According to LAK, NbTiMoN3 (Amm2) (-0.8% biaxial strain in the (001) plane) has a density of states within about 0.2 eV of the Fermi level of 0.092 states/eV per atom.
According to PET-OMAD-S (machine-learned potential), WMoN$_2$ (P3m1) has an elastic constant C44 of 62.15 GPa.
At the DFT-PBEsol level, Cd4TeS3 (P-43m) (+0.8% uniaxial strain along [111]) shows a hole mass (harmonic mean over directions) of 0.205 m_e, an energy relative to the unstrained cell of 0.284 meV/atom and a uniaxial stress, positive in tension of 0.497 GPa.
According to SCAN, β-zirconium has a density of states within about 0.2 eV of the Fermi level of 1.778 states/eV per atom and a mean Fermi velocity of 4.107 10⁵ m/s.
According to DFT (LDA), LiMnNbO4 (P4322) (remark: not the ground state; doubtful: it includes the strain energy of another functional's geometry) has an energy of formation of -2.44 eV/atom.
At the vdW-DF-cx level, SnAl$_2$HfO$_6$ (R3) shows a mean electron mass of 0.78 m_e.
According to DFT-PBE, Sn$_2$LaTaO$_6$ (C2/m) (remark: doubtful: it includes the strain energy of another functional's geometry) has an energy of formation of -2.31 eV/atom.
At the SevenNet-l3i5 (machine-learned potential) level, TaSiC$_2$ (P3m1) shows a shear modulus (Hill average) of 69.47 GPa, a Young's modulus (Hill average) of 187.1 GPa, an elastic constant C11 of 308.3 GPa, an elastic constant C12 of 131.4 GPa, an elastic constant C13 of 152.6 GPa and an elastic constant C33 of 345.0 GPa.
According to LDA (VWN), TiMo$_2$NiSi$_4$ (Pm) (-3% uniaxial deformation along [100]) has a density of states within about 0.2 eV of the Fermi level of 0.479 states/eV per atom.
According to PET-OMAD-S (machine-learned potential), In3ScAl2N6 (Cm) has a lowest optical phonon at the zone centre (negative if imaginary) of 87.10 cm⁻¹.
According to DFT-PBEsol, HgZnTe$_2$ (P6$_3$mc) has a volume of 31.1 Å³/atom.
According to PET-OMat-S (machine-learned potential), Cu$_2$InGaO$_4$ (P$\bar{3}$m1) (biaxially strained by +2.4% in the (10$\bar{1}$0) plane, cell otherwise fixed) has a lowest optical phonon at the zone centre (negative if imaginary) of 47.75 cm⁻¹.
At the DFT-PBEsol level, SrCaTa2O6 (I-42m) shows a density of states within about 0.2 eV of the Fermi level of 0.260 states/eV per atom.
According to DFT (LDA), Sn$_2$GeSeTe$_2$ (P$\bar{3}$m1) ((10$\bar{1}$0) plane strained biaxially by -1.5%) has an energy relative to the unstrained cell of 3.867 meV/atom and a mean in-plane stress, positive in tension of -1.521 GPa.
According to DFT-PBE, MnFe$_2$Ni$_9$ (P$\bar{3}$m1) ((0001) plane strained biaxially by +4.5%) has a volume of 11.9 Å³/atom.
According to WC, rock-salt InN (Fm-3m) has a volume of 12.6 Å³/atom. In the lab, InN (P63mc) shows a volume of 15.39 Å³/atom (diffraction).
According to DFT-PBE, WS$_3$ (tungsten(VI) sulfide) (P$\bar{4}$2$_1$m) has a volume of 38.5 Å³/atom.
According to DFT-PBEsol, TiNbN2 (P4/mmm) has a volume of 9.9 Å³/atom.
According to rev-vdW-DF2, PbGe2SnTe5 (P3m1) (+1% biaxial strain in the (0001) plane) has a lattice constant a of 4.317 Å, a lattice constant c of 16.98 Å, a density of 6.719 g/cm³, a mean distance to the nearest neighbour of 2.978 Å, a shortest distance from Pb to its first shell of neighbours of 3.047 Å and a longest distance from Pb to its first shell of neighbours of 3.047 Å.
According to PET-OMat-S (machine-learned potential), Co4TiZrSi4 (C2/m) has an energy of formation of -0.71 eV/atom.
At the DFT-PBE level, HfRuSi$_4$ (Amm2) (at 4 GPa) shows a volume of 14.5 Å³/atom.
According to DFT-PBEsol, TiSiGe (C2/m) ((001) plane strained biaxially by +1.2%) has a lattice constant a of 13.90 Å, a lattice constant b of 3.625 Å, a lattice constant c of 7.191 Å, a density of 5.447 g/cm³, a mean distance to the nearest neighbour of 2.521 Å and a shortest distance from Ti to its first shell of neighbours of 2.588 Å.
According to vdW-DF-cx, HfTiN$_2$ (P4/mmm) ((001) plane strained biaxially by +3%) has a volume of 11.1 Å³/atom.
At the DFT (LDA) level, cubic perovskite CsCaCl3 (Pm-3m) shows a lattice constant a of 5.249 Å, a density of 3.207 g/cm³ and a mean distance to the nearest neighbour of 2.842 Å. As measured, it has a = 5.399 Å (cubic perovskite, 260 K, neutron powder diffraction) and a density of 2.9 g/cm³.
According to GFN1-xTB (tight binding), 3C-carborundum (biaxially strained by +2% in the (111) plane, cell otherwise fixed) has an energy relative to the unstrained cell of 14.18 meV/atom and a mean in-plane stress, positive in tension of 9.652 GPa.
At the GW (G0W0@PBE) level, rhombohedral moly disulfide (at 6 GPa) shows a calculated band gap of 0.81 eV.
At the MACE-MPA-0 (machine-learned potential) level, HfMoTi (Pnma) (at 10 GPa) shows a volume of 16.8 Å³/atom.
According to DFT (LDA), MoAl (Cmmm) (+1.5% uniaxial deformation along [100]) has a calculated band gap of 0.00 eV.
According to PET-OMAD-S (machine-learned potential), In$_5$Ga$_3$Te$_8$ (C2) (remark: without LO-TO splitting) has a top optical phonon of 200 cm-1.
At the GW (G0W0@PBE) level, tetragonal hafnium(IV) oxide (+2% uniaxial deformation along [001]) shows a calculated smallest direct gap of 6.261 eV. Experiment gives unstrained HfO2 (monoclinic, P21/c) a smallest direct gap of 5.61 eV (powder, 300 K, diffuse reflectance).
According to DFT-PBE, CdZnSeS (Pmm2) ((001) plane strained biaxially by -1%) (remark: without LO-TO splitting) has a top optical phonon of 260 cm-1.
At the PET-MAD-S 1.6 (machine-learned potential) level, SnGeSi$_{12}$ (R3m) ((0001) plane strained biaxially by +1.5%) shows a volume of 21.8 Å³/atom.